First-principles data

With WC, we obtain for Ge1 K1 Sb1 (P3m1) (remark: without LO-TO splitting) a highest zone-center phonon of 218 cm⁻¹.

Calculations on strontium thioaluminate (I422) (on the lattice of BaAl2S4) with PET-OMat-S (machine-learned potential) (remark: without LO-TO splitting) yield a highest zone-center phonon of 491 cm⁻¹.

With r²SCAN, we obtain for Cs2 In1 Sc1 Te4 (C2) (remark: without LO-TO splitting) a highest zone-center phonon of 264 cm⁻¹.

Calculations on Ga3 Hf2 Zn1 (R3̄m) with PET-MAD-S 1.6 (machine-learned potential) (remark: without LO-TO splitting) yield a highest zone-center phonon of 299 cm⁻¹.

With PET-OMAD-S (machine-learned potential), we obtain for Ba3Ti2S7 (I4/mmm) (at 0.5 GPa) (remark: without LO-TO splitting) a highest zone-center phonon of 334 cm⁻¹.

Calculations on Cs2NaInI4 (P2/m) (+2% biaxial strain in the (001) plane) with r²SCAN (remark: without LO-TO splitting) yield a highest zone-center phonon of 102 cm⁻¹.

Calculations on strontium scandate (P2₁/m) with r²SCAN (remark: without LO-TO splitting) yield a highest zone-center phonon of 585 cm⁻¹.

Calculations on Al3 In1 P1 Sb3 (R3m) (-2% uniaxial strain along [11-20]) with HSE (remark: without LO-TO splitting) yield a highest zone-center phonon of 428 cm⁻¹.

Calculations on C1 Hf3 N4 Ti2 (P6̄m2) with GGA-PBEsol (remark: without LO-TO splitting) yield a highest zone-center phonon of 631 cm⁻¹.

With HISS, we obtain for NbRuIrCo (Pmmm) (at 4.5 GPa) (remark: without LO-TO splitting) a highest zone-center phonon of 252 cm⁻¹.

With r²SCAN, we obtain for As1 B1 In3 Sb3 (R3m) (remark: without LO-TO splitting) a highest zone-center phonon of 528 cm⁻¹.

Calculations on Al1 As2 In5 P4 (P3m1) with PET-OMat-S (machine-learned potential) (remark: without LO-TO splitting) yield a highest zone-center phonon of 416 cm⁻¹.

With r2SCAN+D3(BJ), we obtain for Hg2 I2 P1 (P1̄) (remark: without LO-TO splitting) a highest zone-center phonon of 430 cm⁻¹.

With r²SCAN, we obtain for Cr3Si (Fm-3m) (+0.8% uniaxial strain along [001]) (remark: doubtful; without LO-TO splitting) a highest zone-center phonon of 358 cm⁻¹.

With GGA-PBEsol, we obtain for In2 Mg1 O6 Zn2 (R3m) (-1% biaxial strain in the (11-20) plane) (remark: without LO-TO splitting) a highest zone-center phonon of 697 cm⁻¹.

With rVV10, we obtain for L12 Pt₃Ag (-1.6% uniaxial strain along [001]) (remark: without LO-TO splitting) a highest zone-center phonon of 192 cm⁻¹.

With GGA-PBEsol, we obtain for Ca1 Ge2 Zn2 (C2/m) (remark: without LO-TO splitting) a highest zone-center phonon of 245 cm⁻¹.

Calculations on NiAgAl4 (P4/mmm) with GGA-PBEsol (remark: without LO-TO splitting) yield a highest zone-center phonon of 324 cm⁻¹.

With MACE-MPA-0 (machine-learned potential), we obtain for InGa5As6 (P31m) (+3% uniaxial strain along [11-20], other dimensions held) (remark: without LO-TO splitting) a highest zone-center phonon of 235 cm⁻¹.

With r²SCAN, we obtain for ordered Sn₀.₅Ge₁.₅C (P3m1) (remark: without LO-TO splitting) a highest zone-center phonon of 658 cm⁻¹.

With r²SCAN, we obtain for PbO2 (I41/amd) (-3% biaxial strain in the (100) plane) (remark: without LO-TO splitting) a highest zone-center phonon of 708 cm⁻¹. Experimentally, unstrained PbO2 (P42/mnm) has a highest zone-centre phonon of 653 cm⁻¹ (Raman).

With r2SCAN+D3(BJ), we obtain for Se (C2/m) (at 2 GPa) (remark: without LO-TO splitting) a highest zone-center phonon of 394 cm⁻¹. Measurements on Se (P3221) at ambient pressure find a highest zone-centre phonon of 237 cm⁻¹ (Raman-active A1 mode).

With GGA-PBEsol, we obtain for Ga1 In1 N3 Sc1 (P3m1) (at 12 GPa) (remark: without LO-TO splitting) a highest zone-center phonon of 659 cm⁻¹.

With rVV10, we obtain for Mo3 S7 Sn1 Te1 (P3m1) (remark: without LO-TO splitting) a highest zone-center phonon of 415 cm⁻¹.

With HSE, we obtain for BeZn2STe2 (P63mc) (remark: without LO-TO splitting) a highest zone-center phonon of 587 cm⁻¹.

With HSE03, we obtain for L10 manganese aluminum (-2.4% biaxial strain in the (110) plane) (remark: doubtful; without LO-TO splitting) a highest zone-center phonon of 284 cm⁻¹.

With PET-MAD-S 1.6 (machine-learned potential), we obtain for ordered In₀.₂₅Ga₀.₅Al₀.₂₅ (R3̄m) (remark: without LO-TO splitting) a highest zone-center phonon of 259 cm⁻¹.

With r²SCAN, we obtain for MgZn5Te6 (P3m1) (-1.6% biaxial strain in the (10-10) plane) (remark: without LO-TO splitting) a highest zone-center phonon of 298 cm⁻¹.

With GGA-PBEsol, we obtain for Ir1 Ru5 V2 (Amm2) (remark: without LO-TO splitting) a highest zone-center phonon of 252 cm⁻¹.

With PET-OMat-S (machine-learned potential), we obtain for Al2 Pt1 Rh1 (I4/mmm) (remark: without LO-TO splitting) a highest zone-center phonon of 324 cm⁻¹.

Calculations on Sn1 Te2 Zn1 (P3m1) with rVV10 (remark: without LO-TO splitting) yield a highest zone-center phonon of 193 cm⁻¹.

Calculations on O4 Sn1 Zr1 (Cmmm) (at 2 GPa) with optB88-vdW (remark: without LO-TO splitting) yield a highest zone-center phonon of 753 cm⁻¹.